Ir₃BSb (I4/mmm, No. 139) was studied in r²SCAN+rVV10, where its energy of formation equals 0.12 eV/atom.
AlSi₃N₅ (P2₁/m, No. 11) was studied in DFT (r2SCAN), where its net moment equals 0.00 μB/atom.
Within DFT-PBEsol, V8ReGe (P2/m) is found to have a density of 8.41 g/cm³, an energy above competing phases of 66 meV/atom and a states at Fermi level of 1.07 per eV per atom.
Ga (R3̄m, No. 166) was studied in PET-MAD, harmonic, on a structure that the potential relaxed and DFT didn't, where its lowest optical phonon at Γ (negative if imaginary) by a learned potential equals 111 cm⁻¹, its highest phonon at Γ without the LO shift by a learned potential equals 182 cm⁻¹, its lowest phonon among the waves that double the cell (negative if imaginary) by a learned potential equals 24 cm⁻¹, its most imaginary phonon (negative, or 0 if there is none) by a learned potential equals 0 cm⁻¹, its top of the phonon spectrum by a learned potential equals 201 cm⁻¹ and its mean phonon frequency by a learned potential equals 119 cm⁻¹. Measurements on Ga (Cmce) find a highest zone-centre phonon of 246 cm⁻¹ (Raman scattering).
Mg₃B₆C₈ (P2₁, No. 4) was studied in DFT (r2SCAN), where its density equals 2.38 g/cm³ and its cohesive energy equals 6.24 eV/atom.
a (101)-oriented Ta₄Ir₅As₅ surface (I4̄, No. 82) was studied in DFT-PBEsol (remark: may be polar), where its surface energy equals 1.94 J/m2.
Within DFT (r2SCAN), ordered TlSn₀.₅Ge₀.₅Te₂ (I4̄2m, No. 121) is found to have a density of 6.83 g/cm³, an energy above competing phases of 33 meV/atom, a cohesive energy of 2.78 eV/atom and a states at Fermi level of 0.12 per eV per atom.
Within r²SCAN+rVV10, RaTe₃ (P4̄2₁m, No. 113) is found to have a volume of 36.8 Å³/atom.